With DFT-PBEsol, we obtain for rhombohedral Cr1 K1 Se2 (R-3m) a magnetic moment per atom of 0.75 μB/atom. Experimentally, it has a saturation moment per atom of 0.6825 μB (in a saturating field, 2 K, vibrating-sample magnetometry).
With DFT-PBEsol, we obtain for rhombohedral Pb1 Te2 Zn1 (R-3m) a density of states within about 0.2 eV of the Fermi energy of 0.206 states/eV per atom and an average electron speed at the Fermi level of 6.050 10⁵ m/s.
With DFT-PBEsol, we obtain for tetragonal F1 Sb1 Sr1 Zn1 (P4/nmm) a formation energy of -1.78 eV per atom.
With DFT-r2SCAN, we obtain for MgGeSb2 (R3m) a formation energy of -0.03 eV per atom.
Calculations on monoclinic Hf1 Se4 Ta1 (C2/m) (under biaxial strain of -1% in the (001) plane) with DFT (LDA) yield a density of states within about 0.2 eV of the Fermi energy of 0.355 states/eV per atom.
Calculations on Pb2HfSnO6 (P4/mmm) with DFT-PBE yield a formation energy of -1.96 eV per atom.
With LAK, we obtain for tetragonal Hf1 O6 Sr2 Zr1 (P4/mbm) (remark: doubtful: it includes the strain energy of another functional's geometry) an energy difference ΔE with respect to the I4/m ordered configuration of 0.267 meV atom⁻¹.
With DFT-HSE06, we obtain for CrCl3 (R-3) (on the lattice of CrBr3) a magnetic moment per atom of 0.75 μB/atom. In experiments on unstrained CrCl3 (rhombohedral low-temperature phase, R-3), the saturation moment per atom is 0.75 μB (in a saturating field, 2 K, magnetization).
With PBEsol+D3(BJ), we obtain for CO2 (I-4m2) a formation energy of -1.07 eV per atom.
With DFT-PBEsol, we obtain for an ultrathin sheet of In1 Sb1 Se3 a cell length a of 3.988 angstrom, a mean nearest-neighbour (NN) spacing of 2.755 angstrom and a thickness excluding van der Waals radii of 6.526 angstrom.
With DFT-r2SCAN, we obtain for monoclinic C4 Cr1 Ta1 V2 (C2/m) a magnetic moment per atom of 0.16 μB/atom.
Calculations on HfTiGe2O8 (Immm) with RPBE yield an effective mass of electrons of 0.44 m_e.
With DFT (LDA), we obtain for rhombohedral C1 O1 Sc2 (R-3m) (under biaxial strain of +0.8% in the (0001) plane) a density of states within about 0.2 eV of the Fermi energy of 0.077 states/eV per atom.
Calculations on trigonal Mg6 S4 Se1 Te1 (P3) with DFT-PBEsol yield a calculated smallest direct gap of 2.610 eV.
Calculations on a sheet of SnGeSb4Te8 (+1% uniaxial strain along a shortest lattice vector) with GLLB-SC yield a calculated VBM–CBM gap of 0.93 eV.
With DFT-PBEsol, we obtain for rock-salt tin selenide ([001] axis strained uniaxially by +1.5%) an atomic volume of 26.5 Å³/atom. As measured, unstrained SnSe (Fm-3m) has a volume of 27.27 Å³/atom (diffraction).